DFT results

1. PbO (Pnma), -2% biaxial strain in the (100) plane: LDA (VWN) computed minimum direct band gap 1.820 eV; vs experiment: unstrained PbO (P4/nmm): smallest direct gap 2.84 eV (300 K, optical absorption)
2. KIrS$_2$ (R3m): HSE06 computed minimum direct band gap 2.440 eV
3. AgCuHgSiS$_4$ (I$\bar{4}$): HSE06 computed minimum direct band gap 1.551 eV
4. MgTl$_2$S$_4$ (R$\bar{3}$m): HSE06+D3(BJ) computed minimum direct band gap 1.379 eV, m$_h$* (harmonic average over directions) 2.057 m_0
5. ZrSn$_2$S$_5$Se (P3m1): HSE06+D3(BJ) computed minimum direct band gap 2.063 eV
6. half-Heusler titanium cobalt antimonide: LDA computed minimum direct band gap 1.854 eV
7. AlB3N3As (Cm): HSE06 (remark: doubtful) computed minimum direct band gap 0.901 eV
8. BaLaAgS$_3$ (Cmcm), -3% axial strain in the [001] direction: DD-RSH-CAM computed minimum direct band gap 3.416 eV
9. Zn$_4$S$_3$Se (Pmm2): r2SCAN+D4 computed minimum direct band gap 2.398 eV
10. Ru$_4$Al$_3$In$_9$ (P1), under biaxial strain of -1.2% in the (001) plane: HSE06 computed minimum direct band gap 0.902 eV
11. titanite-type CaGe$_2$O$_5$ (C2/c), uniaxial ε_[010] = -3%, ε$_⊥$ = 0: RS-DDH computed minimum direct band gap 6.028 eV
12. B$_6$N$_2$P$_2$SbAs (P1): HSE12s computed minimum direct band gap 1.569 eV
13. AgBeAs (P6$_3$/mmc): r2SCAN computed minimum direct band gap 0.873 eV
14. CaMgGe (F$\bar{4}$3m), with the lattice vectors of CaMgSi: HSE06 computed minimum direct band gap 1.728 eV
15. ordered Mg₀.₅Hg₀.₅S₀.₂₅Se₀.₂₅Te₀.₅ (Cmm2): HSE06 computed minimum direct band gap 1.228 eV
16. MgZnGeO$_4$ (Imma), with the lattice vectors of MgZnSnO$_4$: DD-r2SCANH+SOC computed minimum direct band gap 4.737 eV
17. MgSnS2 (P63mc): HSE06 computed minimum direct band gap 2.443 eV
18. Na$_2$AgCl$_3$ (Immm): HISS+SOC computed minimum direct band gap 5.308 eV
19. Ag2LuGaSe2Te2 (C2): MS-PBEl computed minimum direct band gap 1.227 eV
20. InAlN$_2$ (R$\bar{3}$m), under biaxial strain of +0.8% in the (11$\bar{2}$0) plane: GLLB-SC computed minimum direct band gap 3.363 eV; vs experiment: Al0.5In0.5N (alloy, wurtzite, P63mc): optical gap 2.56 eV (film, sputtered on sapphire, degenerate n-type 10^20-10^21 cm-3, Burstein-Moss shifted)
21. CsGeSe$_3$ (P$\bar{1}$): HSE06 computed minimum direct band gap 2.399 eV
22. PdF$_4$ (palladium tetrafluoride) (Fdd2), +2.4% (001) biaxial strain, out-of-plane dimension fixed: PBEsol computed minimum direct band gap 0.811 eV
23. B$_3$N$_2$P (Imm2): BLYP computed minimum direct band gap 1.319 eV
24. AlB$_3$N$_4$ (Cm): HSE06 computed minimum direct band gap 4.424 eV